Calculated properties

* W3Mn2C (space group P4132, #213): DFT-r2SCAN net magnetization 0.0 μ_B/atom
* CsLiFeCrV2O9 (space group P21/m, #11): DFT-r2SCAN heat of formation -2.4 eV atom⁻¹
* FeRhO2(SO4) (space group P21/m, #11): r2SCAN+U+rVV10 heat of formation -1.4 eV atom⁻¹
* SrPb (space group Cmcm, #63): DFT-r2SCAN heat of formation -0.7 eV atom⁻¹
* ThNI (space group P4/nmm, #129), gap: G0W0, wavelength: 589, thickness: 500: r2SCAN with independent particles and G0W0's gap, at long wavelengths static refractive index in the independent-particle approximation 2.31, zero-frequency birefringence at the independent-particle level 0.098
* LaTiAs2 (space group P3): r2SCAN+rVV10 heat of formation -1.3 eV atom⁻¹
* MgCoSb2 (space group R-3m, #166): r2SCAN+rVV10 heat of formation 0.0 eV atom⁻¹
* B1 RbF: r2SCAN+rVV10 B0 33 GPa [measured: bulk modulus 27.7 GPa (295 K, average of room-temperature measurements in Landolt-Börnstein)]